{"compound": "Zn6S5O", "space_group": "Pm", "method": "PBEsol", "volume [Å³/atom]": 17.8}
{"compound": "NaScBi2O6", "space_group": "R3", "system": "-3% (0001) biaxial strain", "method": "r²SCAN+D3(BJ)", "volume [Å³/atom]": 13.5}
{"compound": "alpha-germanium selenide", "system": "uniaxial strain ∥ [010]: +1%", "method": "rVV10", "volume [Å³/atom]": 25.1, "experiment": "unstrained GeSe (Pnma): volume 22.57 Å³/atom (diffraction)"}
{"compound": "Zr3TaV4Ge4", "space_group": "I4mm", "method": "PBEsol", "volume [Å³/atom]": 16.0}
{"compound": "Ag2Al", "space_group": "C2/c", "method": "r2SCAN", "volume [Å³/atom]": 16.5}
{"compound": "fluorine (F)", "space_group": "P63/m", "system": "P = 2 GPa", "method": "CHGNet 0.3.0+D3(BJ) (machine-learned potential)", "remark": "doubtful: it relaxed to a cell whose proportions differ from the given one's by over 8%", "volume [Å³/atom]": 11.7}
{"compound": "Tl2HSBr", "space_group": "P21/m", "system": "uniaxial strain ∥ [100]: +2%", "method": "r2SCAN", "volume [Å³/atom]": 27.4}
{"compound": "Ti2Pt", "space_group": "I4/mmm", "method": "PBEsol", "volume [Å³/atom]": 15.5}
{"compound": "LaIr", "space_group": "P63/mmc", "method": "HISS", "volume [Å³/atom]": 25.0}
{"compound": "B4AlSb3As2", "space_group": "Imm2", "system": "uniaxial strain ∥ [001]: +2.25%", "method": "HSE06", "volume [Å³/atom]": 18.1}
{"compound": "rhodium (Rh)", "space_group": "I4/mmm", "method": "rev-vdW-DF2", "volume [Å³/atom]": 14.3, "experiment": "Rh (Fm-3m): volume 13.75 Å³/atom (diffraction)"}
{"compound": "InGeSb", "space_group": "P63mc", "method": "rSCAN", "volume [Å³/atom]": 26.7}
{"compound": "SrSnV2O8", "space_group": "P-3m1", "system": "-4.5% (11-20) biaxial strain", "method": "r2SCAN", "volume [Å³/atom]": 14.6}
{"compound": "Hf2Ti2CN", "space_group": "Cmmm", "method": "optB88-vdW", "volume [Å³/atom]": 14.2}
{"compound": "Hf2PtS5Se", "space_group": "P3m1", "system": "uniaxial strain ∥ [1-100]: +1%", "method": "r²SCAN+D3(BJ)-ATM", "volume [Å³/atom]": 21.9}
{"compound": "YWO4", "space_group": "Cmmm", "method": "HSE06", "volume [Å³/atom]": 12.9}
{"compound": "CrMo2Si", "space_group": "Ama2", "method": "BEEF-vdW", "volume [Å³/atom]": 13.8}
{"compound": "NiCo2SiGe", "space_group": "P-6m2", "system": "at 6 GPa", "method": "PBEsol", "volume [Å³/atom]": 11.6}
{"compound": "ZrTa2Mo6", "space_group": "P-31m", "method": "PBEsol", "volume [Å³/atom]": 16.3}
{"compound": "Re3N", "space_group": "P-6m2", "method": "PBEsol", "volume [Å³/atom]": 12.1}
{"compound": "SeTe2", "space_group": "P1", "system": "-0.5% (001) biaxial strain", "method": "rVV10", "volume [Å³/atom]": 32.0}
{"compound": "Co4CdInGe4", "space_group": "C2/m", "method": "SG4", "volume [Å³/atom]": 14.8}
{"compound": "Ni2PdSn", "space_group": "P4/mmm", "method": "PBEsol", "volume [Å³/atom]": 13.6}
{"compound": "NaIrSe2", "space_group": "R-3m", "method": "PBEsol", "volume [Å³/atom]": 20.3}